Simulation summary

r2SCAN+rVV10 predicts that orthorhombic Au4 Ga1 Mn1 (space group #65) has a ΔH_f of -0.20 eV per atom.
optB86b-vdW gives pyrite-type SiN₂ (ε_biax = +1.2% in the (001) plane) (remark: doubtful) a hole eff. mass (directional harmonic avg.) of 0.737 mₑ.
vdW-DF-cx gives monoclinic Cd1 I2 O2 Pb2 (space group #12) a cell volume per atom of 24.9 A^3/atom.
CHGNet 0.3.0+D3(BJ) (machine-learned potential) predicts that triclinic C₁₀H₂₄Cu₂N₄O₈ (space group #2) (under an applied pressure of 8 GPa) (remark: not the ground state; without LO-TO splitting) has a highest optical phonon frequency at Γ of 3093 1/cm.
r²SCAN predicts that orthorhombic B2 Co1 Pd1 (space group #26) has a N(E) within ~0.2 eV of E_F of 0.527 states/eV per atom.
GGA-PBEsol gives tetragonal CsAuBr₃ perovskite (space group #139) (ε_biax = -2.4% in the (001) plane) a calculated lowest direct band-gap energy E_dir of 0.203 eV. In experiments on unstrained CsAuBr3 (I4/mmm), the band gap is 1.6 eV (optical measurement).
rev-vdW-DF2+U predicts that hexagonal O1 Sc2 Ti1 (space group #194) (ε_biax = +1% in the (0001) plane) has a N(E) within ~0.2 eV of E_F of 0.791 states/eV per atom.
LDA predicts that MgZn2 (space group C2/c) (+1% biaxial strain in the (001) plane) has a N(E) within ~0.2 eV of E_F of 0.267 states/eV per atom.
mBEEF predicts that Li4CoSn2S7 (space group C2) (remark: doubtful) has a hole eff. mass (directional harmonic avg.) of 4.181 mₑ.
r²SCAN gives tetragonal Hf8 Ni1 Pd1 (space group #123) (uniaxially strained by -1% along [110]) a N(E) within ~0.2 eV of E_F of 0.891 states/eV per atom, a strain energy of 0.752 meV/atom and a σ (uniaxial, tension positive) of -1.110 GPa.
HISS gives tetragonal Fe4 Si4 U1 (space group #87) (ε_biax = +1.2% in the (001) plane) (remark: not the ground state) a magnetization M of 0.25 μ_B/atom.
rev-vdW-DF2 gives TiNAt (space group Pmmn) (on the lattice of HfNAt) a bulk modulus B_0 of 18 GPa.
SevenNet-l3i5 (machine-learned potential) predicts that trigonal C5 Mo2 Si2 W1 (space group #156) has a ΔH_f of 0.27 eV per atom.
r2SCAN+rVV10 predicts that Cr3B4 (space group Immm) has a ΔH_f of -0.38 eV per atom. In the lab, it shows a formation enthalpy of -281.2 kJ/mol, or -0.4163 eV/atom (orthorhombic, 298 K).
LDA gives triclinic C₆H₄ClNO₂ (space group #1) a calculated E_g of 2.73 eV.
GGA-PBEsol gives orthorhombic Ce1 Pt1 (space group #63) a cell volume per atom of 22.4 A^3/atom. In experiments on it, the volume is 23.78 Å³/atom (diffraction).
PET-OMat-S (machine-learned potential) gives Hf6AlGaN2 (space group Amm2) (+0.8% uniaxial strain along [001]) a strain energy of 0.546 meV/atom and a σ (uniaxial, tension positive) of 1.255 GPa.
r2SCAN-L predicts that tetragonal I1 Nd1 O1 (space group #129) has a magnetization M of 1.00 μ_B/atom.
PET-OMat-S (machine-learned potential) gives hexagonal Co2 Ga3 Hf3 (space group #189) a cell volume per atom of 16.5 A^3/atom.
SCAN0 gives cubic ordered In₀.₅Ga₀.₅P₀.₂₅As₀.₇₅ (space group #216) a calculated E_g of 1.68 eV.
LDA gives monoclinic As5 S1 Y6 (space group #12) (ε_biax = +2% in the (001) plane) a N(E) within ~0.4 eV of E_F of 0.180 states/eV per atom.
r2SCAN+rVV10 gives monoclinic Ca1 Cl4 Mn1 (space group #10) (remark: doubtful) an average electron effective mass of 1.77 mₑ.
GFN1-xTB (tight binding) gives cubic Ga1 Pd1 S8 W4 (space group #216) a lowest zone-centre optic mode frequency (negative when imaginary) of 63.09 1/cm.
LDA gives hexagonal Au3 Nb4 (space group #191) a cell volume per atom of 17.1 A^3/atom.
M05 gives tetragonal SiS₂ (silicon disulfide) (space group #140) a photon energy at which the absorption coefficient reaches 10 μm⁻¹ of 6.067 eV, a spectral reflectance at 589 nm of 11.11 %, a refractive index n (λ = 589 nm) of 2.000, a k at 589 nm of 0.000, a refractive index n (λ = 193 nm) of 2.694 and a k at 193 nm of 0.323.
LDA gives tetragonal As1 Mn1 Pd5 (space group #123) (120° spin spiral) (remark: doubtful) an energy relative to the solution from a ferromagnetic initial guess of 91.22 meV per Mn atom.
r2SCAN-L predicts that orthorhombic Ca1 Ga1 Pt2 Y1 (space group #44) (remark: doubtful: it includes the strain energy of another functional's geometry) has a ΔH_f of -1.04 eV per atom.
GGA-PBEsol predicts that orthorhombic Fe3 Ga2 Si4 (space group #63) (remark: without LO-TO splitting) has a highest optical phonon frequency at Γ of 466 1/cm.
rev-vdW-DF2 gives hexagonal WS₂ (tungsten disulfide) (space group #187) an average electron effective mass of 0.56 mₑ.
GLLB-SC predicts that tetragonal scheelite bismuth vanadate (uniaxially strained by -3% along [001]) has a calculated lowest direct band-gap energy E_dir of 3.479 eV.
PBEsol+U predicts that tetragonal NiTa₂O₆ (nickel tantalate) (space group #136) has a magnetization M of 0.22 μ_B/atom.
EAM (force field) gives monoclinic Al6 Ti1 W1 (space group #12) (uniaxially strained by -1% along [100]) (remark: doubtful: it relaxed to a cell whose proportions differ from the given one's by over 8%) a cell volume per atom of 16.8 A^3/atom.